At the DFT (PBE) level, NiGaZn2 [P4/mmm] (+1.5% biaxial strain in the (001) plane) shows an average volume per atom of 15 Å³/atom.
At the DFT (r2SCAN) level, ZrW3C4 [R-3m] shows an elastic constant C33 of 535.5 GPa, an elastic constant C44 of 238.5 GPa, a ν (Hill average) of 0.268, an aggregate compressional wave velocity VP of 6.700 km/s, a transverse wave speed cT in a polycrystalline solid of 3.772 km/s and a θD from the mean sound velocity of 563.1 K.
At the HSEsol level, LaScO3 [P3m1] (on the lattice of LaLuO3) shows a calculated band gap of 4.9 eV. Experiment gives unstrained LaScO3 (Pnma) a band gap of 6.0 eV (onset of optical conductivity).
At the DFT (PBEsol) level, AlPtMo3Nb3 [Pmm2, no. 25] (uniaxially strained by -1% along [100]) shows a density of states within about 0.2 eV of the Fermi energy of 1.135 states/eV per atom, an energy difference ΔE with respect to the unstrained lattice of 1.993 meV/atom and a σ (uniaxial, tension positive) of -3.808 GPa.
According to DFT-LDA, ZrSn4S10 [P-3m1] has a CBM effective mass of 0.54 mₑ.
At the DFT (PBE) level, Ta3Nb3C4N2 [Pm] (+1.5% uniaxial strain along [001]) shows a unit cell dimension a of 5.355 Å, a b-axis lattice constant of 2.956 Å, a cell length c of 9.170 Å, a calculated density of 10.27 g/cc, a mean NN distance of 2.129 Å and a distance from niobium to the closest atom in its first coordination shell of 2.071 Å.
According to MACE-MPA-0 (machine-learned potential), PbHgZnS3 [P3m1] has an average volume per atom of 27 Å³/atom.
At the PBE+D3(BJ) level, LiAsBr4 [R-3m, no. 166] shows a formation enthalpy of -0.8 eV atom⁻¹.
At the SevenNet-l3i5 (machine-learned potential) level, CoZn3 [P42/mnm] shows a bulk modulus of 104 GPa.
At the DFT-LDA level, Ge2C3 [R-3m] (at 3 GPa) shows an average volume per atom of 10 Å³/atom.
According to PW91, Ti3ZrO8 [Cm, no. 8] (uniaxial strain ∥ [100]: +3%, transverse dimensions constant) has a calculated band gap of 2.4 eV.
According to MACE-MPA-0 (machine-learned potential), SnTiSi2O8 [P3, no. 143] (P3-type order, 50% pairs of dissimilar atoms) has a formation enthalpy of -2.6 eV atom⁻¹.